Calculations on Ti3Tc2Al (Fd-3m) with r2SCAN yield an atomic volume of 15.9 Å^3/atom.
Calculations on Mn₂Si (I4/mmm, #139) with OFR2 yield an atomic volume of 10.4 Å^3/atom.
With HSE06, we obtain for Cu₂MgSiTe₃S (Cm, #8) an atomic volume of 25.4 Å^3/atom.
Calculations on Mg₂SnGeN₄ (Pmn2₁, #31) with r2SCAN yield an atomic volume of 12.7 Å^3/atom.
Calculations on Mo₂Fe₃Si (P6₃/mmc, #194) with OFR2 yield an atomic volume of 12.2 Å^3/atom.
Calculations on MnFe3Si4 (R3) with r2SCAN yield an atomic volume of 11.1 Å^3/atom.
Calculations on EuAgF₄ (I4₁/amd, #141) with r2SCAN yield an atomic volume of 14.7 Å^3/atom.
Calculations on Mg₃Hf₂Ni₂ (Cmmm, #65) with r2SCAN yield an atomic volume of 18.8 Å^3/atom.
With r²SCAN+rVV10, we obtain for LiCl·H2O (Cmcm) an atomic volume of 10.8 Å^3/atom. Measurements on it find a volume of 11.26 Å³/atom (173 K, diffraction).
Calculations on beta-B2O3 (Cmc21) with r2SCAN yield an atomic volume of 7.5 Å^3/atom. Experimentally, B2O3 (P3121) has a volume of 9.05 Å³/atom (diffraction).
With PBEsol, we obtain for Cr₃P (I4̄, #82) an atomic volume of 11.2 Å^3/atom.
Calculations on cavoite (CaV₃O₇) with r2SCAN yield an atomic volume of 13.0 Å^3/atom. In the lab, it shows a volume of 13.01 Å³/atom (219 K, diffraction).